We ran MACE-MPA-0 (machine-learned potential) on 2H-BaNiO3 (P63/mmc) (+1.5% biaxial strain in the (10-10) plane) and found that its V/N is 13.9 Å³/atom. As measured, unstrained BaNiO3 (P63/mmc) has a volume of 13.20 Å³/atom (diffraction).

When KTlH2F4 (I422, tetragonal) is calculated with mBEEF, the V/N is 15.0 Å³/atom.